DFT results

## GeSi₂N₄ in No. 11, under uniaxial strain of +0.8% in the [001] direction
PBE results
calculated band gap: 3.43 eV

## simple cubic As
r2SCAN results
density of states within about 0.2 eV of the Fermi level: 0.400 states/eV per atom
mean Fermi velocity: 16.36 10⁵ m/s
shear modulus (Hill average): 47.84 GPa
Young's modulus (Hill average): 122.0 GPa
elastic constant C11: 193.3 GPa
elastic constant C12: 39.04 GPa
experiment: As (R-3m): Young's modulus 75.8 GPa

## chalcopyrite ZnGeP2 in I-42d
PBEsol results
calculated smallest direct gap: 1.251 eV
experiment: smallest direct gap 2.34 eV (chalcopyrite, 298 K, at Gamma)

## ScCu2GaO4 in P-3m1
r²SCAN0 results
calculated smallest direct gap: 4.757 eV

## Pb₂HfTiO₆ in No. 160
SCAN results
remark: doubtful: it includes the strain energy of another functional's geometry
formation energy: -2.72 eV per atom

## CaPbNb₂O₆ in No. 38
PBEsol results
longest distance from Ca to its first shell of neighbours: 3.098 Å

## TiNiSi₂ in No. 123, +1.5% biaxial (010) strain at constant perpendicular cell length
PBE results
density of states within about 0.2 eV of the Fermi level: 0.501 states/eV per atom
mean Fermi velocity: 4.142 10⁵ m/s

## Sb2Te3 in R-3m, -3% biaxial strain in the (0001) plane
PBE+D3(BJ) results
lowest optical phonon at the zone centre (negative if imaginary): 51.61 cm⁻¹

## AlBN₂ in No. 8
PBEsol results
remark: without LO-TO splitting
highest zone-center phonon frequency: 1128 cm⁻¹

## InGa₂Al₂P₅ in No. 160
GFN1-xTB (tight binding) results
volume: 22.6 Å³ per atom

## MoSTe in No. 8, under uniaxial strain of +3% in the [001] direction
PBE0@PBE results
calculated band gap: 1.54 eV

## HfTa2NbN4 in P-6m2, P-6m2 order with 20% unlike pairs
r2SCAN results
density of states within about 0.4 eV of the Fermi level: 0.236 states/eV per atom

## PtCoGe in No. 216
PET-OMat-S (machine-learned potential) results
elastic constant C44: 35.73 GPa
Poisson's ratio (Hill average): 0.376
longitudinal speed of sound in a polycrystal: 4.373 km/s
transverse speed of sound in a polycrystal: 1.948 km/s
elastic Debye temperature: 264.1 K

## Ti₄Cr₄CN₇ in No. 38
MACE-MPA-0 (machine-learned potential) results
lowest optical phonon at the zone centre (negative if imaginary): 48.26 cm⁻¹

## PbHgSe₂ in No. 166, P = 1 GPa
LDA results
calculated band gap: 0.00 eV

## LiHfZr2 in Pmm2, at 6 GPa
LDA results
density of states within about 0.2 eV of the Fermi level: 1.127 states/eV per atom

## IrPdNi₂Si₄ in No. 6
revPBE results
remark: doubtful: it includes the strain energy of another functional's geometry
formation energy: -0.50 eV per atom

## Al₂InGaO₆ in No. 187
LDA results
formation energy: -2.28 eV per atom

## filled skutterudite LaFe₄P₁₂
PBE results
volume: 14.2 Å³ per atom
experiment: volume 14.13 Å³/atom (diffraction)

## wurtzite LiF in P63mc, -1% biaxial strain in the (0001) plane
GW (G0W0@PBE) results
calculated band gap: 12.12 eV
experiment: unstrained LiF (Fm-3m): band gap 14.2 eV

## Zr₂NbN₃ in No. 164, +3.6% biaxial (112̄0) strain at constant perpendicular cell length
PET-OMAD-S (machine-learned potential) results
energy relative to the unstrained cell: 50.70 meV/atom
mean in-plane stress, positive in tension: 18.15 GPa

## SnZnS₂ in No. 123
PBEsol results
formation energy: -0.40 eV per atom

## double perovskite Ba₂LiOsO₆, (111) plane strained biaxially by +1.5%
TPSS results
density of states within about 0.2 eV of the Fermi level: 0.432 states/eV per atom
spin polarisation near the Fermi level: 81.85 %
largest spin moment on one atom: 0.421 μB

## Ti₂O₃ in No. 163
PBE results
density: 4.357 g/cm³
mean distance to the nearest neighbour: 2.028 Å
lattice constant a: 5.097 Å
lattice constant c: 9.739 Å
shortest distance from Ti to another atom: 2.021 Å
experiment: Ti2O3 (R-3c): density 4468 kg/m³